Simulation summary

With HSE06, we obtain for NaLiTcO4 (Imma) a calculated smallest direct band-gap energy E_g,dir of 1.39 eV.
With PBE, we obtain for BaNi2(AsO4)2 (R-3) a largest atomic magnetic moment of 1.55 μB, a saturation magnetization of 0.00 T and a min(E_non-FM) − E_FM of -15 meV per magnetic atom. When BaNi2(AsO4)2 (R-3) is measured, the ordered moment is 2 μB (for Ni, 4.2 K, neutron diffraction).
With HSE06, we obtain for LiGdO2 (P21/c) a largest atomic magnetic moment of 6.87 μB, a saturation magnetization of 0.00 T and a min(E_non-FM) − E_FM of -2 meV per magnetic atom.
Calculations on Na2Rh3PdB4 (C222) with r2SCAN yield a DOS at E_F of 0.19 per eV per atom.
Calculations on Ba3AsI3 (P21/m) with r2SCAN yield a formation energy of -1.9 eV/atom.
With r2SCAN, we obtain for Dy2RhHg (Fm-3m) (remark: 4f moments left out) a total magnetic moment per atom of 0.0 μB per atom.
Calculations on NaLaRuH6 (F-43m) with r2SCAN yield a calculated smallest direct band-gap energy E_g,dir of 2.81 eV.
Calculations on RbNaPb2Se3 (C2) with r2SCAN+rVV10 yield a formation energy of -0.9 eV/atom.
Calculations on Li3Cr2O5 (P1) with r2SCAN+U yield a formation energy of -2.3 eV/atom.
With r2SCAN+U, we obtain for KNaFeO3 (Cmcm) a formation energy of -1.6 eV/atom.
With HSE06, we obtain for perovskite rubidium trifluoromanganate a calculated smallest direct band-gap energy E_g,dir of 5.57 eV.
Calculations on Li2Ga2O(BO3)2 (P21/m) with HSE06 yield a formation energy of -2.3 eV/atom.
With r2SCAN, we obtain for Ac2MgAg (Fm-3m) a calculated density of 7.33 g/cm3, an E_coh of 3.03 eV/atom and a DOS at E_F of 0.999 per eV per atom.
Calculations on RbIF8 (Amm2) with r2SCAN yield a frequency of the most intense Raman mode above 50 cm⁻¹ of 591 1/cm, a Raman scattering efficiency of the strongest peak above 50 cm⁻¹ of 115.7 10⁻⁹ per cm and steradian, a total Raman scattering efficiency above 50 cm⁻¹ (excluding LO modes) of 255.8 10⁻⁹ per cm and steradian, an integrated intensity of the strongest Raman peak relative to the total above 50 cm⁻¹ (LO modes excluded) of 45 % and a highest Γ-point phonon frequency without LO–TO splitting of 591 1/cm.
Calculations on LaPS (Pnma) with r2SCAN yield a total magnetic moment per atom of 0.0 μB per atom.
With r2SCAN, we obtain for Na2Li3AuSb2 (P63/mmc) a cell volume per atom of 23 A^3/atom.